[r2SCAN] MgLu2SiO6 in I4/m: m_e* = 0.71 m_e
[SCAN] half-Heusler TiIrAs in F-43m: volume per atom = 16.7 Å^3/atom
[HSE06] Cd2SnS2Te in P3m1 (remark: doubtful: it includes the strain energy of another functional's geometry): E_form = -0.42 eV/atom
[PBEsol] CoAu2CuSn2 in Immm, -1.5% uniaxial strain along [100] (remark: not the ground state): lowest zone-center optical phonon frequency (negative if imaginary) = 50.18 1/cm
[PBEsol] InCuHfSe3 in Cmcm: Voigt–Reuss–Hill shear modulus = 25.68 GPa, isotropic Young's modulus in the Voigt–Reuss–Hill (VRH) scheme = 64.02 GPa, ν_VRH = 0.246, longitudinal wave speed c_L in a polycrystal = 3.193 km s⁻¹, v_t (polycrystal) = 1.852 km s⁻¹
[Stillinger-Weber (force field)] zinc-blende ZnS in F-43m, -0.8% biaxial strain in the (110) plane: lowest zone-center optical phonon frequency (negative if imaginary) = 474.4 1/cm
[HSE06] RbLi2YCl6 in R-3, at 6 GPa: calculated E_g = 6.56 eV
[PBEsol] KLa2NbO6 in C2/m, +1.5% biaxial strain in the (010) plane (remark: without LO-TO splitting): highest-frequency Γ mode without LO–TO splitting = 771 1/cm
[r2SCAN] ordered CdSe0.5S0.5 in P-4m2, 4 + 4 superlattice: lattice thermal conductivity perpendicular to the c axis at room temperature = 6.326 W/m·K
[r2SCAN] Al5PBi2Sb2 in Imm2: calculated E_g = 0.83 eV
[MACE-MPA-0 (machine-learned potential)] YNaSTe in R3m: E_form = -1.52 eV/atom
[LDA] LaAlSeS in Pm, -1.6% biaxial strain in the (001) plane: volume per atom = 22.1 Å^3/atom
[r2SCAN] BaMnGe in P4/nmm (remark: doubtful: it relaxed to a cell whose proportions differ from the given one's by over 8%): average DOS within approximately ±0.2 eV of the Fermi level = 0.549 states/eV per atom, spin polarization near E_F = 6.26 %, maximum local spin moment = 4.166 μ_B; vs expt.: ordered moment = 3.7 μB (for Mn, by neutron diffraction)
[r2SCAN] LiGaH in R-3m: E_form = -0.26 eV/atom
[LDA] Cu2CdCl4 in P-42m, on the lattice of Cu2ZnCl4: calculated minimum direct band gap = 0.951 eV
[TPSS] Y2AgSn in Fm-3m: calculated E_g = 0.00 eV
[PBEsol+SOC] BaCu2As2 in P4/mmm, on the lattice of BaPd2As2: average DOS within approximately ±0.2 eV of the Fermi level = 0.406 states/eV per atom
[PET-OMat-S (machine-learned potential)] Cu6SnSb in Fm-3m: Voigt–Reuss–Hill shear modulus = 27.52 GPa, isotropic Young's modulus in the Voigt–Reuss–Hill (VRH) scheme = 76.04 GPa, elastic stiffness coefficient c11 = 143.5 GPa, elastic stiffness coefficient c12 = 88.93 GPa, elastic stiffness coefficient c44 = 27.66 GPa, ν_VRH = 0.382
[WC] HfPtNiZn in F-43m, -1% biaxial strain in the (111) plane: average DOS within approximately ±0.2 eV of the Fermi level = 0.562 states/eV per atom, mean Fermi velocity ⟨v_F⟩ = 5.109 10⁵ m/s
[PET-OMAD-S (machine-learned potential)] CuPt3Cd8 in Pm-3m: v_t (polycrystal) = 1.065 km s⁻¹, Debye characteristic temperature from elastic data = 131.2 K
[HSEsol] iron monoaluminide (FeAl) in Pm-3m: volume per atom = 11.2 Å^3/atom; vs expt.: volume = 12.32 Å³/atom (diffraction)
[SCAN] Rb3PTe4 in I-43m: calculated minimum direct band gap = 0.999 eV
[LDA] Ca2V2O7 in P-1, -1.5% uniaxial strain along [010]: calculated minimum direct band gap = 2.853 eV; vs expt.: unstrained Ca2V2O7 (P-1): band gap = 2.67 eV (powder, UV-visible absorption edge)
[SCAN+rVV10] CdIn2Se2Te2 in C2: E_form = -0.52 eV/atom